{"formula": "ordered Ge0.5Si0.5O2", "sg": "F-43m, no. 216", "case": "lattice fixed to that of ZrSiO4", "xc": "DFT (PBEsol)", "remark": "without LO-TO splitting", "highest Γ-point phonon frequency [cm⁻¹]": 800}
{"formula": "wurtzite GaAs", "sg": "P63mc, no. 186", "experiment": "GaAs (sphalerite, F-43m): band gap = 1.42 eV (298 K)", "xc": "DFT (PBE)", "calculated direct gap E_g,dir [eV]": 0.504}
{"formula": "cubic Na2S", "case": "+0.8% (001) biaxial strain", "xc": "DFT (PBE)", "calculated electronic band gap [eV]": 2.4}
{"formula": "BiPTe2", "sg": "P3m1, no. 156", "xc": "r²SCAN+rVV10", "average volume per atom [Å^3/atom]": 29}
{"formula": "ordered Mg0.125Zn0.875O", "sg": "Pm, no. 6", "case": "-0.8% (010) biaxial strain", "xc": "DFT (PBE)", "harmonic mean of the directional hole effective masses [m_e]": 0.563, "ΔE vs. the undeformed cell [meV per atom]": 1.025, "half-trace of the in-plane stress tensor (compression negative) [GPa]": -1.396}
{"formula": "ZrGeO4", "sg": "Cmmm, no. 65", "experiment": "ZrGeO4 (I41/a): volume = 10.41 Å³/atom (diffraction)", "xc": "PET-OMAD-S (machine-learned potential)", "average volume per atom [Å^3/atom]": 11}
{"formula": "NaGaI4", "case": "sheet", "xc": "LDA (VWN)", "calculated direct gap E_g,dir [eV]": 1.001}
{"formula": "GeTiO4", "sg": "F-43m, no. 216", "xc": "r2SCAN meta-GGA", "B_0 [GPa]": 111}
{"formula": "AlBNAs", "sg": "P-6m2, no. 187", "xc": "DFT-LDA", "remark": "without LO-TO splitting", "highest Γ-point phonon frequency [cm⁻¹]": 970}
{"formula": "SrCaTi2O6", "sg": "I-42m, no. 121", "case": "shear strain of +3% between the [100] and [001] directions", "xc": "DFT (PBEsol)", "remark": "without LO-TO splitting", "highest Γ-point phonon frequency [cm⁻¹]": 817}
{"formula": "ordered In0.5Sc0.5N", "sg": "Cm, no. 8", "xc": "DFT (PBEsol)", "min. optical phonon freq. at Γ (imag. as negative) [cm⁻¹]": 84.91, "average high-frequency dielectric constant": 6.817, "polarization-averaged long-wavelength refractive index": 2.611}
{"formula": "GeBiSbSe4", "sg": "I-4m2, no. 119", "xc": "DFT (PBE)", "heat of formation [eV per atom]": -0.2}
{"formula": "Sb2Se3", "sg": "C2/m, no. 12", "xc": "r²SCAN+D3(BJ)", "average Se-site bond length (first coordination sphere) [angstrom]": 2.862}
{"formula": "ordered Hf0.5Zr0.5N", "sg": "Pmmn, no. 59", "xc": "DFT (PBEsol)", "average volume per atom [Å^3/atom]": 12}
{"formula": "GeBiSbTe4", "case": "sheet, +1% uniaxial strain in its plane, at right angles to a shortest lattice vector", "xc": "DFT (PBEsol)", "remark": "doubtful", "valence band maximum below the vacuum level [eV]": 5.3}
{"formula": "Mn2FeCo9", "sg": "P4/mmm, no. 123", "xc": "DFT (PBE)", "heat of formation [eV per atom]": 0.1}